Calculated properties

Calculations on La₂Ni₄ZnGa₃ (P4̄m2, tetragonal) with PBEsol yield an E_f of -0.50 eV atom⁻¹.

Calculations on MnIr₂Sn₄ (R3̄m, rhombohedral) with HSE06 (remark: not the ground state; doubtful: it relaxed to a cell whose proportions differ from the given one's by over 8%) yield an atomic volume of 19.8 Å3/atom.

Calculations on Cd₂SnGeP₄ (Ama2, orthorhombic) (fixed Cd₂SnGeAs₄ cell) with r²SCAN yield a DOS near E_F (about ±0.4 eV) of 0.184 states/eV per atom.

With N12, we obtain for SnGe2C3Si2 (P1) (-2.4% biaxial strain in the (001) plane) an atomic volume of 13.5 Å3/atom.

Calculations on TaW₂AlC₂ (P6₃/mmc, hexagonal) with LDA yield a DOS near E_F (about ±0.4 eV) of 0.505 states/eV per atom.

With r²SCAN, we obtain for Co₇Al (Fm3̄m, cubic) (biaxially strained by -0.8% in the (001) plane) a magnetization M of 1.45 μ_B/atom.

With r2SCAN+D3(BJ)-ATM, we obtain for rhombohedral BaTiO3 (R3m) an E_f of -3.46 eV atom⁻¹. Experiment gives BaTiO3 (P4mm) a formation enthalpy of -397.6 kcal/mol (298 K).

Calculations on Mn₅Pb₂Al (I4/mmm, tetragonal) with PBEsol yield a density of 9.626 g cm⁻³ and a nearest-neighbor distance averaged over all atoms of 2.601 angstrom.

Calculations on scheelite-type PbWO4 (I41/a) with PBEsol yield an E_f of -1.95 eV atom⁻¹. As measured, PbWO4 (I41/a) has a formation enthalpy of -1121 kJ/mol (298 K, Kubaschewski's thermochemical tables).

Calculations on NaMgAsI6 (P312) with PBEsol yield an atomic volume of 35.9 Å3/atom.

Calculations on ZrV₂ (P6/mmm, hexagonal) with PBEsol yield an atomic volume of 16.3 Å3/atom. In experiments on ZrV2 (Fd-3m), the volume is 17.15 Å³/atom (diffraction).

Calculations on CuRuTa₂ (P4/mmm, tetragonal) with PET-OMat-S (machine-learned potential) yield a stiffness matrix element C44 of 72.20 GPa and a Poisson's ratio (Voigt–Reuss–Hill average) of 0.428.

With r²SCAN, we obtain for Rb₂K₂CdBi₂ (R3̄m, rhombohedral) an atomic volume of 49.4 Å3/atom.

Calculations on Ta₄CrFe₃ (I4/mmm, tetragonal) with PBEsol yield an E_f of -0.16 eV atom⁻¹.

Calculations on Nb₂PdS₄ (C2/m, monoclinic) with SOGGA yield a DOS near E_F (about ±0.2 eV) of 0.537 states/eV per atom.

With r2SCAN+rVV10, we obtain for Bi₃SbS₃Te₃ (Pm, monoclinic) (remark: doubtful) a hole eff. mass (directional harmonic avg.) of 0.403 m_0.

With HSE06, we obtain for MnTeS₂ (R3̄m, rhombohedral) a calculated energy gap of 0.00 eV.

With PBEsol, we obtain for Al₅Ga₃N₈ (C222, orthorhombic) a photon energy at which the absorption coefficient reaches 10 μm⁻¹ of 4.660 eV, an optical reflectivity at a wavelength of 589 nm of 19.35 %, a n at 589 nm of 2.571, an imaginary refractive index (589 nm) of 0.000, a n at 193 nm of 3.631 and an imaginary refractive index (193 nm) of 1.263.

Calculations on Ga₂Se₂Te (I4₁md, tetragonal) (biaxially strained by +1.5% in the (001) plane, cell otherwise fixed) with HSE06 yield a calculated minimum direct energy gap of 2.610 eV, an energy relative to the unstrained structure of 2.285 meV per atom and a mean biaxial stress (tension positive) of 0.967 GPa.

Calculations on Cu2NiSn (P4/mmm) (-3% uniaxial strain along [110]) with PBEsol+DMFT yield a max. long-lived d moment (PM state) of 0.056 Bohr magnetons, a maximum instantaneous local moment of a d shell of 0.929 Bohr magnetons and a quasiparticle mass enhancement factor m*/m_b of 1.148.

With HSE06, we obtain for MnPt₄Cd₃ (Pmmm, orthorhombic) (fixed MnPt₄Zn₃ cell) a magnetization M of 0.60 μ_B/atom.

Calculations on SrTe₃ (P4̄2₁m, tetragonal) with LDA (remark: doubtful: the k-points may have missed a band edge, or a crossing of bands) yield a calculated energy gap of 0.56 eV.

Calculations on MgSn3O4 (P4mm) (at 1 GPa) with rev-vdW-DF2 yield a calculated energy gap of 0.99 eV.

Calculations on SrZrO₃ (Cmcm, orthorhombic) (7.5 GPa) with r²SCAN (remark: doubtful) yield a hole eff. mass (directional harmonic avg.) of 1.831 m_0.

Calculations on Y₄PtGa₃ (Imm2, orthorhombic) (0.5 GPa) with PBEsol yield a DOS near E_F (about ±0.2 eV) of 0.750 states/eV per atom.

With PBEsol, we obtain for Nb2FeZn (P4/mmm) an atomic volume of 14.7 Å3/atom.

Calculations on SnGeSi₈ (Imm2, orthorhombic) with WC yield an atomic volume of 21.9 Å3/atom.

With rMGGAC, we obtain for B₂AsP (P4̄m2, tetragonal) an effective mass of electrons of 0.33 m_0.

Calculations on C2H12Ga2N2 (P21/c) (at 1 GPa) with TASK yield a calculated energy gap of 6.49 eV.

Calculations on C₃₄H₄₂N₆NiS₄ (P1̄, triclinic) (1 GPa) with r2SCAN+rVV10 yield an atomic volume of 9.2 Å3/atom. In the lab, C34H42N6NiS4 (P-1) at ambient pressure shows a volume of 10.96 Å³/atom (296 K, diffraction).

With HSE06, we obtain for SiGeO4 (I-4) an a-axis length of 5.040 angstrom, a c-axis lattice parameter of 7.472 angstrom and a density of 2.882 g cm⁻³.

Calculations on Bi₃O₄Br (P4/mmm, tetragonal) with r²SCAN yield an E_f of -1.34 eV atom⁻¹.